Q: What does DFT (r2SCAN) give for In4Sb3Bi (P-43m)?
A: The cell parameter a is 6.608 angstrom, the ρ is 5.949 g/cm^3, the nearest-neighbor distance averaged over all atoms is 2.855 angstrom, the shortest In–X distance (X in the first shell) is 2.849 angstrom and the longest center-to-vertex distance in the In coordination polyhedron is 2.898 angstrom.

Task: estimate the DFT-PBEsol result for pyrite-type SnO2 (+0.75% [110]/[001] shear strain).
Answer: energy relative to the unstrained structure 0.215 meV atom⁻¹ and shear stress τ 0.827 GPa

Task: estimate the hybrid DFT (HSE06) result for HfZrZnIn (I4/mmm) (external pressure of 5 GPa) (remark: without LO-TO splitting).
Answer: highest-frequency Γ mode without LO–TO splitting 221 1/cm

Task: estimate the hybrid DFT (HSE06) result for FeRhAl2 (P4/mmm).
Answer: bulk modulus B0 190 GPa

Q: What does DFT (LDA) give for Ba2Sr2Ag (P4/mmm) (with the lattice vectors of Ba2Sr2Cu)?
A: The DOS near EF (about ±0.2 eV) is 1.028 states/eV per atom.

Q: What does DFT-PBEsol give for Pt9Cd2In (P-3m1)?
A: The formation enthalpy is -0.24 eV atom⁻¹.

Q: What does TPSS give for YPt2Al3 (P6/mmm)?
A: The DOS near EF (about ±0.2 eV) is 0.409 states/eV per atom.

Q: What does hybrid DFT (HSE06) give for SrSe (P63/mmc)?
A: The calculated E_gap is 3.33 eV.
Measurements on SrSe (phase not stated) find a band gap of 3.81 eV (2 K, indirect, X-Γ).

Q: What does DFT (r2SCAN) give for Cr6S (P-31m)?
A: The ρ is 6.713 g/cm^3, the nearest-neighbor distance averaged over all atoms is 2.144 angstrom, the cell parameter a is 4.634 angstrom and the mean distance d_avg of the 6 nearest atoms from the S site is 2.144 angstrom.

Q: What does DFT (LDA) give for LuHBrI (P63mc) (remark: without LO-TO splitting)?
A: The highest-frequency Γ mode without LO–TO splitting is 1109 1/cm.

Q: What does DFT (r2SCAN) give for Mo2CuRuNi2Ga2 (C222)?
A: The DOS near EF (about ±0.2 eV) is 0.706 states/eV per atom, the shear modulus (VRH average) is 49.77 GPa, the VRH-averaged elastic modulus E is 138.6 GPa, the Poisson's ratio (Voigt–Reuss–Hill average) is 0.393, the polycrystalline longitudinal sound velocity is 5.402 km/s and the polycrystalline shear wave velocity is 2.270 km/s.

Q: What does PET-MAD-S 1.6 (machine-learned potential) give for TeSe2 (P41212)?
A: The V/N is 31.1 Å³/atom.

Q: What does DFT (r2SCAN) give for AlB3P2As2 (P3m1) (biaxial ε∥ = -2%, (0001) plane)?
A: The V/N is 14.1 Å³/atom.

Task: estimate the MACE-MPA-0 (machine-learned potential) result for Mn2Co3Al (Cmmm) (+2.25% biaxial strain in the (100) plane).
Answer: V/N 12.2 Å³/atom

Task: estimate the r2SCAN+SOC result for Sr2MgLi (P4mm).
Answer: formation enthalpy 0.00 eV atom⁻¹

Q: What does DFT-PBEsol give for Fe2Co3Mn (P4mm) (remark: doubtful)?
A: The formation enthalpy is 0.03 eV atom⁻¹.

Q: What does DFT-PBEsol give for AuCu I ([001] axis strained by -2.4%, remaining dimensions unchanged)?
A: The DOS near EF (about ±0.2 eV) is 0.290 states/eV per atom.

Task: estimate the WC result for TiCuIn (P63mc) (with the lattice vectors of HfCuIn).
Answer: DOS near EF (about ±0.2 eV) 0.465 states/eV per atom

Task: estimate the PET-OMAD-S (machine-learned potential) result for Sc3InYN5 (R3m).
Answer: frequency of the lowest Γ-point optical mode (negative values denote imaginary frequencies) 92.75 1/cm, orientation-averaged phonon thermal conductivity at 300 K 9.328 W/(m·K), κL (⊥ c, 300 K) 10.47 W/(m·K), κL along the c axis at 300 K 7.039 W/(m·K) and average κL at 300 K (isotopically pure) 9.333 W/(m·K)

Task: estimate the rVV10 result for Sn2Ge2STeSe2 (Pm) (remark: doubtful).
Answer: conduction-band effective mass 0.28 mₑ

Q: What does DFT (r2SCAN) give for Sr2SnO4 (P21/m)?
A: The mean distance d_avg of the 4 nearest atoms from the Sn site is 1.960 angstrom.

Q: What does hybrid DFT (HSE06) give for Al3BP3Sb (P3m1)?
A: The V/N is 20.1 Å³/atom.

Task: estimate the optB88-vdW result for GaP (P63/mmc).
Answer: DOS near EF (about ±0.2 eV) 0.411 states/eV per atom, ⟨vF⟩ 7.256 10⁵ m/s and energy difference ΔE with respect to the zincblende phase 455.7 meV atom⁻¹

Q: What does DFT-PBEsol give for rocksalt LaP?
A: The V/N is 26.7 Å³/atom.
As measured, it has a volume of 27.18 Å³/atom (diffraction).